First-principles data

| crystal | symmetry | case | measured | functional | remark | result |
|---|---|---|---|---|---|---|
| TiTaMo2 | Pmmm | - | - | r2SCAN | - | electron-phonon mass enhancement parameter λ 0.933; electron mean free path (EMFP) at 300 K 3.567 nm |
| CaIrCoSi₂ | I4̄m2 | - | - | LAK | - | formation enthalpy -0.7 eV/atom |
| YCo4Ga | F-43m | - | - | PBEsol+DMFT | - | largest lasting magnetic moment of any d shell in the paramagnetic regime 0.649 Bohr magnetons; maximum instantaneous local moment of a d shell 1.552 Bohr magnetons; mass enhancement m*/m 2.093 |
| Zr₂TiAg | P4/mmm | - | - | r2SCAN | - | C13 94.61 GPa; C33 142.9 GPa; C44 67.09 GPa; Poisson's ratio (Voigt–Reuss–Hill average) 0.316; v_L (polycrystal) 4.877 km/s; polycrystalline transverse sound velocity 2.531 km/s |
| ordered Fr₃SeI₀.₅Br₀.₅ | P6̄m2 | under biaxial strain of -2% in the (0001) plane | - | r2SCAN | - | out-of-plane strain normal to (0001) 1.751 % |
| Mg3ZnO4 | R-3m | -1% uniaxial strain along [0001] | - | rigid-ion Morse (force field) | - | energy difference ΔE with respect to the unstrained lattice 0.799 meV per atom; uniaxial stress σ (positive in tension) -2.704 GPa |
| TiVGe | I4/mmm | +0.5% uniaxial strain parallel to [100] | - | MACE-MPA-0 (machine-learned potential) | - | average volume per atom 15 Å³/atom |
| Ti₂NbAl₉ | Fmmm | - | - | r²SCAN+D3(BJ) | - | average volume per atom 15 Å³/atom |
| PbHg₂Zn₂Se₅ | I4̄m2 | - | - | HSEsol | - | calculated energy gap 1.2 eV |
| Si₃O₄ | P2₁/c | - | - | rVV10 | - | mass per unit volume 3.424 g/cm3; average nearest-neighbor distance ⟨d_NN⟩ 1.780 angstrom; lattice parameter along the a axis 6.632 angstrom; length of lattice vector b 4.214 angstrom; lattice parameter c 5.145 angstrom; cell angle beta (conventional cell) 90.78 degrees |
| TiVC | P2₁/m | - | - | r²SCAN+SOC | - | formation enthalpy -0.6 eV/atom |
| RbIn₄ | I4/mmm | - | - | r²SCAN+SOC | - | average volume per atom 31 Å³/atom |
| La3FeBi | R3m | -2% biaxial strain in the (0001) plane | - | HSE12s+SOC | - | average volume per atom 28 Å³/atom |
| KSeS₇ | Cm | - | - | LDA | - | formation enthalpy -0.2 eV/atom |
| SrTiP₂O₈ | C2/m | - | - | mBEEF | - | calculated lowest direct bandgap 3.110 eV |
| InAl₂P₃ | Immm | - | - | MS0 | - | electronic DOS in a window of about ±0.2 eV centered on the Fermi energy 0.386 states/eV per atom |
| TiPdGe | P6̄2m | -0.5% uniaxial strain parallel to [112̄0] | - | PET-OMat-S (machine-learned potential) | without LO-TO splitting | top zone-centre optical mode 247 1/cm |
| Sc2InYN4 | Cmmm | - | - | PET-OMAD-S (machine-learned potential) | - | average volume per atom 12 Å³/atom |
| InSbS3 | Cmc21 | +2.4% uniaxial strain along [010] | - | HSE06+D3(BJ) | - | calculated energy gap 1.1 eV |
| SiSe₂ | Ibam | at p = 8 GPa | SiSe2 (Ibam) at ambient pressure: volume = 28.25 Å³/atom (diffraction) | HSE06+D3 | - | average volume per atom 21 Å³/atom |
| CuAl | Amm2 | - | - | LDA | - | electronic DOS in a window of about ±0.2 eV centered on the Fermi energy 0.277 states/eV per atom |
| ordered HgSn₀.₅Ge₀.₅As₂ | I4̄2m | - | - | AM05 | - | electronic DOS in a window of about ±0.2 eV centered on the Fermi energy 0.143 states/eV per atom |
| cubic GaSb | - | +1.2% [001]/[110] shear strain | - | r2SCAN | - | average nearest-neighbor distance ⟨d_NN⟩ 2.648 angstrom; smallest first-neighbour distance of antimony 2.648 angstrom; largest Sb–ligand distance in the first coordination shell 2.662 angstrom |
| AgAl₄ | R3̄m | - | - | SevenNet-l3i5 (machine-learned potential) | without LO-TO splitting | top zone-centre optical mode 304 1/cm |
| Ga₂O₃ | C2/m | - | - | HSE06 | - | average volume per atom 11 Å³/atom |
| CsRbKIrBr₆ | F4̄3m | - | - | r2SCAN | - | average volume per atom 35 Å³/atom |
| Na₂CaSnSTe₃ | Cm | under biaxial strain of +3% in the (100) plane | - | r2SCAN | without LO-TO splitting | top zone-centre optical mode 306 1/cm |
| ordered PtSi₀.₅Ge₁.₅ | P3m1 | lattice parameters set to Sn₂SiGe₃ values | - | HSE03 | doubtful: a control may not isolate what it is meant to, or may not be quite as described | electronic DOS in a window of about ±0.2 eV centered on the Fermi energy 0.326 states/eV per atom |
| Cu3Au-type Pt₃Pb | - | - | - | EAM (force field) | without LO-TO splitting | top zone-centre optical mode 132 1/cm |
| corundum-type V2O3 | R-3c | +2.4% uniaxial strain along [0001] | unstrained V2O3 (R-3c): ordered moment = 1.2 μB (for V) | rVV10 | - | electronic DOS in a window of about ±0.2 eV centered on the Fermi energy 0.617 states/eV per atom; spin polarisation near the Fermi level 53.33 %; maximum atom-resolved spin moment 1.141 Bohr magnetons |
| InPbTe | R3̄m | - | - | HSE06 | - | electronic DOS in a window of about ±0.2 eV centered on the Fermi energy 0.135 states/eV per atom |
| Cs₂Sr₂PBi | P4mm | under biaxial strain of -1.5% in the (100) plane | - | HSE06 | - | calculated energy gap 1.6 eV |